[r2SCAN] hafnium zirconium antimonide (HfZrSb) [No. 62]: volume = 22 Å³ per atom
[r2SCAN+rVV10] LaPd2GeSb [P4/nmm]: volume = 21 Å³ per atom
[r2SCAN] Cu2SnTeSe2 [No. 44], neutral Cu vacancy (VCu), Cu-rich growth conditions: defect formation energy = 0.3 eV
[r2SCAN] Mn-V-Ga compound Mn2VGa [No. 225], (110) surface: work function = 4.5 eV
[r2SCAN+rVV10] Sb5Se [No. 44]: elongation of the equilibrium shape = 1.02, flatness of the equilibrium shape = 1.02, share of the equilibrium shape on its main form of face = 19 %, mean surface energy of the equilibrium shape = 0.37 J/m², formation energy of a 5 nm particle = 0.099 eV per atom, sphericity of the equilibrium shape = 0.96
[r2SCAN] Ti6O2N3 [No. 12]: surface energy of the lowest termination of the easiest face = 1.49 J/m², work function of the lowest termination of the easiest face = 2.66 eV
[r2SCAN] hafnium tin nitride (Hf3SnN2) [No. 194], (10-10) surface: surface energy = 1.6 J/m²
[a fit to the RPA's screening (on r2SCAN's bands)] Zn4BeS5 [I-4m2]: inverse range of the screening = 1.29 Å⁻¹
[r2SCAN] orthorhombic gadolinium scandium oxide: theoretical least direct gap = 4.51 eV
[HSE06] InCrO3 [R3c]: theoretical least direct gap = 3.68 eV
[r2SCAN] titanium tin oxide (TiSnO4) [No. 109]: density = 5.66 g/cm³, energy above competing phases = 49 meV/atom, cohesive energy = 5.77 eV/atom
[r2SCAN] Ce-Ni compound CeNi [No. 63]: energy of formation = -0.3 eV per atom [experiment: formation enthalpy -60.6 kJ/mol (powder, high-temperature direct synthesis calorimetry)]
[r2SCAN+rVV10] strontium germanide (Sr5Ge3) [No. 140], (102) surface: work function = 2.8 eV
[an independent-particle absorption spectrum (r2SCAN, shifted to HSE06's gap)] pyrochlore yttrium dititanate, gap: HSE06, wavelength: 589, thickness: 500: theoretical height of the onset of absorption above the band gap = 0.03 eV, refractive index at 589 nm = 2.25, birefringence at 589 nm = 0.000 [experiment: refractive index 2.34 (quoted bulk value)]
[r2SCAN+rVV10] Y-Pd-Al compound Y3Pd4Al7 [No. 12], (001) surface: surface energy = 1.6 J/m²
[r2SCAN+U+rVV10] neodymium orthochromite (121) surface [No. 62] (remark: 4f levels left out): semilocal electron affinity = 2.76 eV, semilocal ionisation energy = 5.72 eV
[r2SCAN] cubic Laves phase yttrium dialuminide (211) surface: surface energy = 1.4 J/m²
[r2SCAN] cadmium zinc selenide (CdZn7Se8) [No. 216], (100) surface: surface energy = 0.5 J/m²
[r2SCAN] Hf2TiN3 [P-3m1]: shear modulus = 176 GPa, Young's modulus = 436 GPa
[r2SCAN+rVV10] Ba-Ga-Bi compound BaGaBi2 [No. 66]: shear modulus = 13 GPa, Young's modulus = 34 GPa
[r2SCAN] samarium rhodium aluminum germanide (Sm2RhAl4Ge2) [No. 139]: density = 6.18 g/cm³, energy above competing phases = -43 meV/atom, states at Fermi level = 0.23 per eV per atom
[r2SCAN] yttrium magnesium sulfide (Y4MgS2) [No. 63]: bulk modulus = 64 GPa
[r2SCAN] strontium indium ruthenium oxide (Sr2InRuO6) [No. 12]: bulk modulus = 160 GPa
[optB86b-vdW] titanium telluride (Ti3Te2) [No. 139]: net moment = 0.0 μB per atom